Calculated properties

In the lab, unstrained LaAlO3 (Pm-3m) shows a volume of 11.08 Å³/atom (diffraction). Within TPSS, cubic LaAlO3 (space group Pm-3m) (-3% uniaxial strain along [111]) is found to have a V/N of 10.7 Å^3/atom. SnGe6SeTe6 (space group Cm) (+1.5% uniaxial strain along [100]) was studied in PET-OMat-S (machine-learned potential), where its V/N equals 28.8 Å^3/atom. Co2Ni3Cu2 intermetallic (space group Cm) (-1.6% uniaxial strain along [001]) was studied in PET-OMat-S (machine-learned potential), where its V/N equals 11.0 Å^3/atom. In the lab, SiO2 (P1) shows a volume of 14.74 Å³/atom (diffraction). Within DFT (PBEsol), silica (SiO2) (space group P1) is found to have a V/N of 17.3 Å^3/atom. GeBi2Sb2Te7 (space group P3m1) was studied in rVV10, where its V/N equals 33.9 Å^3/atom. BaPbTi2O6 (space group Amm2) was studied in PET-OMat-S+D3(BJ) (machine-learned potential), where its V/N equals 13.0 Å^3/atom. Within SevenNet-l3i5 (machine-learned potential), the cobalt nickel silicide Co3NiSi4 (space group R3) is found to have a V/N of 11.0 Å^3/atom. Within DFT (PBEsol), tetragonal copper cadmium germanium selenide (-0.75% biaxial strain in the (110) plane) is found to have a V/N of 22.5 Å^3/atom. Within PBE+D3(BJ), In4SeS3 (space group P-3m1) (-1% biaxial strain in the (0001) plane) is found to have a V/N of 26.7 Å^3/atom. In experiments on unstrained Au2Na (Fd-3m), the volume is 20.16 Å³/atom (diffraction). Within DFT (PBE), Au2Na (space group Fd-3m) (+0.75% uniaxial strain along [110]) is found to have a V/N of 20.9 Å^3/atom. Within DFT (PBEsol), the zirconium tantalum carbide ZrTa3C4 (space group C2/m) (-0.5% biaxial strain in the (001) plane) is found to have a V/N of 11.3 Å^3/atom. Within PET-MAD-S 1.6 (machine-learned potential), SnSi4Ge5 (space group I-4) (-1% uniaxial strain along [001]) is found to have a V/N of 22.6 Å^3/atom. As measured, Rb2SnCl6 (Fm-3m) has a volume of 28.94 Å³/atom (diffraction). rubidium hexachlorostannate (Rb2SnCl6) (space group Fm-3m) was studied in DFT-LDA, where its V/N equals 25.7 Å^3/atom. Within PET-OMat-S (machine-learned potential), Cs3BiSbI9 (space group P3m1) is found to have a V/N of 50.5 Å^3/atom. Ge3Si (space group P-4m2) (-3% biaxial strain in the (100) plane) was studied in GFN1-xTB (tight binding), where its V/N equals 22.9 Å^3/atom. Ga6Al2TeSe7 (space group P3m1) (+0.5% biaxial strain in the (10-10) plane) was studied in SevenNet-l3i5+D3(BJ) (machine-learned potential), where its V/N equals 25.5 Å^3/atom.